Computed values

La$_{2}$Cu$_{2}$O$_{5}$ (No. 55) (under biaxial strain of -1.2% in the (001) plane) was studied in DFT (PBEsol), where its mean atomic volume equals 11.8 Å3/atom. When unstrained La2Cu2O5 (Pbam) is measured, the volume is 12.44 Å³/atom (10 K, diffraction). Ti$_{4}$MoSi$_{3}$ (No. 65) (at 8 GPa) was studied in r2SCAN meta-GGA, where its mean atomic volume equals 14.1 Å3/atom. Ni$_{4}$CuSn$_{2}$Sb (No. 139) was studied in HISS, where its mean atomic volume equals 16.3 Å3/atom. Within SCAN+rVV10, Ba$_{2}$SrHgO$_{4}$ (No. 10) is found to have a mean atomic volume of 19.0 Å3/atom. Within DFT (PBEsol), MoAu$_{8}$ (No. 139) is found to have a mean atomic volume of 16.9 Å3/atom. Within PET-MAD-S 1.6 (machine-learned potential), Cd$_{4}$Cu$_{3}$ (No. 139) is found to have a mean atomic volume of 16.5 Å3/atom. Within r²SCAN-L, cubic TiS$_{2}$ (No. 227) (uniaxially strained by -2.4% along [001]) is found to have a mean atomic volume of 19.3 Å3/atom. In the lab, unstrained TiS2 (C2/m) shows a volume of 39.12 Å³/atom (diffraction). Within r²SCAN+rVV10, Sn$_{3}$Ti$_{2}$Se$_{7}$Te$_{3}$ (No. 156) is found to have a mean atomic volume of 26.6 Å3/atom. AgCu$_{2}$AsSe$_{4}$ (No. 111) was studied in optB88-vdW, where its mean atomic volume equals 22.0 Å3/atom. Within SevenNet-l3i5 (machine-learned potential), Sc$_{2}$SiO (No. 166) is found to have a mean atomic volume of 15.4 Å3/atom. Within HSE06+D3, As2O5 (P63/mmc) is found to have a mean atomic volume of 17.1 Å3/atom. Experimentally, As2O5 (P212121) has a volume of 12.07 Å³/atom (diffraction). SrCaSe4 (P4/nbm) was studied in PET-OMAD-S (machine-learned potential), where its mean atomic volume equals 25.0 Å3/atom. Within SevenNet-l3i5 (machine-learned potential), YLu$_{2}$Au$_{3}$ (No. 123) is found to have a mean atomic volume of 22.6 Å3/atom. ZnSc$_{2}$O (No. 166) was studied in BLYP, where its mean atomic volume equals 16.1 Å3/atom. Within r2SCAN meta-GGA, Ta4IrRhAl6 (P-3m1) is found to have a mean atomic volume of 15.2 Å3/atom. LaYTa2O8 (C2) (+1% biaxial strain in the (001) plane) was studied in MACE-MPA-0 (machine-learned potential), where its mean atomic volume equals 13.5 Å3/atom. TaCoTe$_{2}$ (No. 14) was studied in r²SCAN+D3(BJ), where its mean atomic volume equals 22.3 Å3/atom. When it is measured, the volume is 22.21 Å³/atom (298 K, diffraction). Within r2SCAN meta-GGA, Ag6GeSO8 (I41/amd) (+1% biaxial strain in the (001) plane) is found to have a mean atomic volume of 14.0 Å3/atom. Experimentally, unstrained Ag6GeSO8 (I41/amd) has a volume of 14.42 Å³/atom (diffraction). LuVNO (No. 123) was studied in r2SCAN meta-GGA, where its mean atomic volume equals 11.7 Å3/atom. Within PET-OMat-S (machine-learned potential), Pb$_{3}$SnHgSe$_{5}$ (No. 160) is found to have a mean atomic volume of 28.4 Å3/atom. Within DFT (PBEsol), Ba$_{3}$Mg$_{4}$La (No. 123) is found to have a mean atomic volume of 36.5 Å3/atom. HfSn2SSe5 (P3m1) (+1.5% uniaxial strain along [1-100]) was studied in r²SCAN+rVV10, where its mean atomic volume equals 25.8 Å3/atom. Within DFT-LDA, TaAg (Cmme) is found to have a mean atomic volume of 16.6 Å3/atom. Pt (No. 225) was studied in r2SCAN meta-GGA, where its mean atomic volume equals 15.3 Å3/atom. In experiments on Pt (Fm-3m), the volume is 15.08 Å³/atom (diffraction).